Simulation summary

Ba2AlTaO6 in P4/mmm / LDA / formation energy: -3.35 eV/atom
PbSn in R-3m / PET-OMat-S (machine-learned potential) / formation energy: 0.03 eV/atom
Hf2CN in P4/mmm / PBEsol / formation energy: -1.57 eV/atom
PbGeSi14 in P-4m2 / rSCAN (remark: doubtful: it includes the strain energy of another functional's geometry) / formation energy: 0.10 eV/atom
SiGe in Cm / PET-OMat-S (machine-learned potential) / formation energy: 0.02 eV/atom
TiSiC2 in P3m1 / PET-MAD-S 1.6 (machine-learned potential) / formation energy: -0.28 eV/atom
PtAgRhAl in Pmmm / PBEsol / formation energy: -0.40 eV/atom
TbTe in P-6m2 / PBE / formation energy: -1.36 eV/atom; vs observed: TbTe (Fm-3m): formation enthalpy -340 kJ/mol (powder, 298 K, EMF of concentration cells)
ScInC3N6 in R3c / r2SCAN / formation energy: -0.48 eV/atom
Co3Pd in Imm2, ferromagnetic / TPSS (remark: doubtful: it includes the strain energy of another functional's geometry) / formation energy: 0.09 eV/atom
K2PtC2 in P-3m1 / LDA (remark: doubtful: it includes the strain energy of another functional's geometry) / formation energy: -0.03 eV/atom
Sn3SSe5 in P3m1 / PBE+D3(BJ) / formation energy: -0.40 eV/atom
pyrite-type PdSe2 / PET-MAD-S 1.6 (machine-learned potential) (remark: doubtful: it includes the strain energy of another functional's geometry) / formation energy: -0.28 eV/atom
ordered Zr1.5Ti1.5Hg in R32 / vdW-DF-C09 / formation energy: -0.38 eV/atom
BiSbTe3 in Pmc21 / PBE+D3(BJ) / formation energy: -0.13 eV/atom
CsNaPb2Br6 in P4/mmm / PET-OMAD-S (machine-learned potential) / formation energy: -1.24 eV/atom
Zr3GeO8 in Immm / r2SCAN (remark: doubtful: it includes the strain energy of another functional's geometry) / formation energy: -3.20 eV/atom
FeCoSeTe, sheet / LDA (remark: doubtful) / formation energy: -0.01 eV/atom
ZnPbS2 in P4/mmm / PBE / formation energy: -0.32 eV/atom
PdCoSi in Pm / SevenNet-0 (machine-learned potential) / formation energy: -0.54 eV/atom
ZrSi2N4 in P21/m / PBE (remark: doubtful: it includes the strain energy of another functional's geometry) / formation energy: -1.09 eV/atom
Sr2RuBiO6 in Fm-3m / LDA (remark: not the ground state; doubtful: it includes the strain energy of another functional's geometry) / formation energy: -2.19 eV/atom
ordered HfS0.5Se1.5 in P-3m1, ordering with P-3m1 symmetry, 25% of pairs unlike / PET-OMat-S+D3(BJ) (machine-learned potential) / formation energy: -1.43 eV/atom
YHfCu2Si4 in P4mm / PBEsol / formation energy: -0.51 eV/atom